crystal, symmetry, system, measured, functional, remark, enthalpy of formation [eV per atom]
ordered Sb2Se1.5Te1.5, #10, -, -, PBE+D3(BJ), -, -0.19
ordered Cd0.2Zn0.8S, #119, -, -, DFT-LDA, doubtful: it includes the strain energy of another functional's geometry, -0.77
ordered Ga0.5Al0.5As, #31, -, -, DFT (PBE), -, -0.42
orthorhombic thallium iodide, -, "two-dimensional crystal, 1-layer-thick film", -, PET-OMat-S (machine-learned potential), doubtful: it includes the strain energy of another functional's geometry, -0.75
InSb7, #229, -, -, DFT (PBE), -, 0.20
ordered Cs0.5Rb0.5KSe3, #8, -, -, PET-OMat-S+D3(BJ) (machine-learned potential), -, -0.83
potassium bifluoride, #140, -, formation enthalpy -927.7 kJ/mol (298.15 K), r2SCAN meta-GGA, doubtful: it includes the strain energy of another functional's geometry, -2.41
ordered InTe0.5Se0.5, #160, -, -, r2SCAN+rVV10, doubtful: it includes the strain energy of another functional's geometry, -0.52
TiCoNiSi6, #107, -, -, DFT-LDA, -, -0.50
rutile titanium dioxide, -, -, "formation enthalpy -218 kcal/mol, or -3.151 eV/atom (rutile, 298 K)", MACE-MPA-0 (machine-learned potential), -, -3.18
Ga2Ge2O7, #15, -, -, PW91, doubtful: it includes the strain energy of another functional's geometry, -1.69
2H-TaS2, P63/mmc, -, "formation enthalpy -354 kJ/mol (powder, Kubaschewski's thermochemical tables)", DFT-LDA, -, -1.34